Computed values

We ran HSE06 on RuIr2Ag [P3m1] and found that its compression modulus is 254 GPa.
We ran HSE06 on ScTaN2O [Fmm2] and found that its calculated bandgap is 2.55 eV.
When Cu2ScInS3Te [P1] is calculated with r²SCAN, the ρ is 4.691 g/cm^3, the mean nearest-neighbour distance is 2.370 Å, the lattice constant a is 5.468 Å, the unit-cell parameter b is 5.780 Å, the unit-cell edge length c is 6.794 Å and the average distance between In and its 4 nearest neighbours is 2.563 Å.
When LiLa2AuO2Se2 [P-4m2] is calculated with r²SCAN, the formation energy from the elements is -2.40 eV/atom.
When beryllium cadmium mercury telluride (Be2CdHgTe4) [I-4] is calculated with PBEsol, the softest optical mode frequency at q = 0 (negative if unstable) is 39.49 cm^-1.
When Rh3AgGa2 [P2/m] is calculated with r2SCAN+SOC, the mean atomic volume is 14.2 Å3/atom.
We ran CHGNet 0.3.0 (machine-learned potential) on Al2In2PAs3 [C2/m] (+1.2% biaxial strain in the (001) plane) and found that its softest optical mode frequency at q = 0 (negative if unstable) is -164.1 cm^-1.
We ran HSE06 on calcium lanthanum aluminum oxide (CaLa2AlO) [P4/mmm] and found that its calculated bandgap is 0.00 eV.
We ran v2-sregTM on In2Ga2As3Sb [R3m] and found that its calculated bandgap is 0.00 eV.
We ran PBEsol on CuCrO2 [Cmcm] (at 6 GPa) and found that its mean atomic volume is 10.0 Å3/atom. Experimentally, CuCrO2 (R-3m) at ambient pressure has a volume of 10.91 Å³/atom (diffraction).
When indium(II) selenide (InSe) [C2/m] is calculated with SevenNet-0+D3(BJ) (machine-learned potential), the mean atomic volume is 29.8 Å3/atom.
When Sr2SbI [R-3m] is calculated with HSE06, the calculated bandgap is 1.84 eV.
We ran G0W0+BSE on KBa2AsO5 [Immm] and found that its exciton binding energy (lowest direct state) is 0.772 eV and its refractive index at λ = 589 nm from the Bethe–Salpeter equation is 1.953.
We ran PBEsol on B2Al2P3As [P3m1] and found that its directional harmonic mean hole mass ⟨1/m_h*⟩⁻¹ is 0.361 m_e, its G_VRH is 68.44 GPa, its Young's modulus E in the Hill approximation is 168.4 GPa, its elastic constant C11 is 194.3 GPa and its elastic constant C12 is 49.18 GPa.
We ran r2SCAN+D4 on BaSrS2O6 [R-3] and found that its m_e* is 1.58 m_e.
When GaAl3N2P2 [Pm] (+1.5% uniaxial strain along [001]) is calculated with evGW@r2SCAN, the calculated min. direct gap is 2.209 eV.